Calculated properties

AsS (P212121), Se substituting for S (site 1 of 2), 1 in 16 by TM => computed widest gap in the density of states around EF 1.753 eV, computed E_LUMO − E_HOMO 1.753 eV [experiment: undoped AsS (realgar, P21/c): band gap = 2.5 eV]
Rb2CaZnF6 (Fm-3m), neutral F vacancy, 40-atom cell by r2SCANh => computed widest gap in the density of states around EF 4.547 eV, computed E_LUMO − E_HOMO 1.734 eV, net magnetic moment of the simulation cell (spin only) 1 Bohr magnetons, maximum local spin moment 0.117 Bohr magnetons
ZnHfN2 (P3m1), Ge substituting for N (6-fold site), 1 in 18 by DFT (LDA) => computed widest gap in the density of states around EF 0.918 eV
NbZr2LaO8 (C2, No. 5), neutral O monovacancy (V_O) (3-fold site), 24-atom cell by hybrid DFT (HSE06) => computed widest gap in the density of states around EF 3.105 eV, computed E_LUMO − E_HOMO 0.984 eV
Sn5O6 (P21/c) by DFT (r2SCAN) => computed widest gap in the density of states around EF 1.774 eV, computed E_LUMO − E_HOMO 1.774 eV
Zn2MgSSe2 (Imm2, No. 44), As at the Se position (As_Se) (next to 4 Zn), 1 in 10 by hybrid DFT (HSE06) => computed widest gap in the density of states around EF 1.799 eV, computed E_LUMO − E_HOMO 0.776 eV, net magnetic moment of the simulation cell (spin only) 1 Bohr magnetons, maximum local spin moment 0.308 Bohr magnetons
barium tungsten oxide (C2/c, No. 15), Zn at the W position (Zn_W), 1 in 4 by N12-SX (remark: doubtful) => computed widest gap in the density of states around EF 2.832 eV
ordered ZnSe0.75Te0.25 (Pmm2, No. 25), neutral Se monovacancy (V_Se) (site 1 of 2), 32-atom cell by evGW0@PBEsol => computed widest gap in the density of states around EF 2.462 eV, computed E_LUMO − E_HOMO 2.462 eV
SnTi2ZrS8 (P3m1, No. 156) by LC-ωPBE => computed widest gap in the density of states around EF 5.540 eV, computed E_LUMO − E_HOMO 5.540 eV
Pb8S3SeTe4 (R-3m, No. 166) by r2SCAN50 => computed widest gap in the density of states around EF 2.745 eV, computed E_LUMO − E_HOMO 2.745 eV
Al6N5P (P31m, No. 157), neutral N monovacancy (V_N) (site 2 of 2), 36-atom cell by hybrid DFT (HSE06) => computed widest gap in the density of states around EF 1.999 eV, computed E_LUMO − E_HOMO 0.763 eV, net magnetic moment of the simulation cell (spin only) 1 Bohr magnetons, maximum local spin moment 0.080 Bohr magnetons
Mo2W2Se5Te3 (Pm, No. 6), neutral antisite Mo on the W sublattice (Mo_W) (next to 5 Se and 1 Te), 24-atom cell by DD-RSH-CAM => computed widest gap in the density of states around EF 1.298 eV, computed E_LUMO − E_HOMO 1.298 eV
BaTeI (C2/m), Br substituting for I, 1 in 10 by HSE12 => computed widest gap in the density of states around EF 1.962 eV, computed E_LUMO − E_HOMO 1.962 eV
WYN3 (Pm, No. 6) by DD-RSH-CAM => computed widest gap in the density of states around EF 2.124 eV, computed E_LUMO − E_HOMO 2.124 eV
Al2In3Sc3N8 (P3m1, No. 156) by B3LYP => computed widest gap in the density of states around EF 3.238 eV, computed E_LUMO − E_HOMO 3.238 eV
YLi2CsBr6 (P1, No. 1), Zn at the Li position (Zn_Li) (site 2 of 2), 1 in 6 by DSH => computed widest gap in the density of states around EF 3.362 eV, computed E_LUMO − E_HOMO 2.974 eV, net magnetic moment of the simulation cell (spin only) 1 Bohr magnetons, maximum local spin moment 0.408 Bohr magnetons
ordered Cd0.6Zn0.4S (Imm2, No. 44) by optB88-vdW => computed widest gap in the density of states around EF 1.245 eV, computed E_LUMO − E_HOMO 1.245 eV
LiNaTe (P-62m, No. 189), I at the Te position (I_Te) (next to 6 Li and 3 Na), 1 in 9 by hybrid DFT (HSE06) => computed widest gap in the density of states around EF 2.269 eV, maximum local spin moment 0.027 Bohr magnetons
Sn2As2Te5 (P-3m1), P substituting for Te (next to 3 As and 3 Sn), 1 in 20 by hybrid DFT (HSE06) => computed widest gap in the density of states around EF 0.301 eV, computed E_LUMO − E_HOMO 0.000 eV
Al3Ga5PAs7 (P1, No. 1) by HISS => computed widest gap in the density of states around EF 2.314 eV, computed E_LUMO − E_HOMO 2.314 eV
Sn6SiO8 (F-43m), Ge substituting for Sn, 4.17% Ge by HISS (remark: doubtful: the cells may differ in a second way, such as a distortion that only some of them made, so their differences needn't come from the stated change) => computed widest gap in the density of states around EF 2.380 eV, computed E_LUMO − E_HOMO 2.380 eV
beta-tellurium(VI) oxide, Se at the O position (Se_O), 1 in 24 by M06-SX => computed widest gap in the density of states around EF 1.153 eV, computed E_LUMO − E_HOMO 1.028 eV [experiment: undoped TeO3 (VF3-type rhombohedral (phase I, beta-TeO3), R-3c): band gap = 3.25 eV (powder)]
ordered Mg0.875Zn0.125O (P4/mmm, No. 123) by hybrid DFT (HSE06) => computed widest gap in the density of states around EF 4.827 eV, computed E_LUMO − E_HOMO 4.827 eV
Cu2SiO3 (Cmc21, No. 36) by hybrid DFT (HSE06) => computed widest gap in the density of states around EF 2.969 eV, computed E_LUMO − E_HOMO 2.969 eV